DFT results

Formula  Symmetry  Case  lab value  Theory  Remark  Result
OsAgS3  R3c, No. 161  (0001)-plane biaxial strain: +2%  -  DFT (PBE)  -  DOS within ~0.2 eV of EF 0.721 states/eV per atom; energy relative to the unstrained structure 4.671 meV atom⁻¹; mean biaxial stress (tension positive) 2.114 GPa
MgGa2GeN4  I-4, No. 82  (110)-plane biaxial strain: +3%  -  PBE+D3(BJ)  -  calculated min. direct gap 1.464 eV
27R-SiC  -  uniaxial strain ε = +3% along [0001]  -  DFT (PBEsol)  -  energy relative to the unstrained structure 14.88 meV atom⁻¹; uniaxial stress (tension positive) 15.12 GPa
ordered W0.6Mo0.4C  Cm, No. 8  -  -  SevenNet-0 (machine-learned potential)  without LO-TO splitting  highest optical phonon frequency at Γ 622 cm-1
ordered LiCl0.5I0.5  R-3m, No. 166  -  -  HSE06@PBE  -  calculated bandgap 4.3 eV
CsLaSi4  Pmmm  -  -  PET-OMat-S (machine-learned potential)  -  GH 20.55 GPa; Hill Young's modulus EH 51.43 GPa
ordered InGa0.5Al0.5O3  Cm, No. 8  -  -  HSE06 hybrid DFT  -  calculated bandgap 3.2 eV
ordered In0.25Ga0.75N  Amm2, No. 38  -  In0.25Ga0.75N (alloy, P63mc): band gap 2.55 eV (film, 105 nm, 295 K, optical transmission)  PBEsol0  -  calculated bandgap 2.4 eV